formula & symmetry & method & result & experimental value \\
\hline
(111) ScFe$_2$SiC surface & No. 63 & DFT (r2SCAN) & surface energy 2.2 J/m^2 & - \\
AgCoF$_6$ & No. 2 & r²SCAN+U & mass density 4.45 g cm⁻³; formation energy with respect to competing phases 15 meV per atom & - \\
zinc-blende GaN & F-43m & hybrid DFT (HSE06) & calculated band gap 3.0 eV & band gap = 3.3 eV (zincblende, extrapolated to 0 K) \\
TlSbP$_2$Se$_6$ & No. 4 & hybrid DFT (HSE06) & calculated lowest direct bandgap 2.12 eV; calculated band gap including spin-orbit coupling 1.98 eV & band gap = 1.68 eV (powder, diffuse reflectance) \\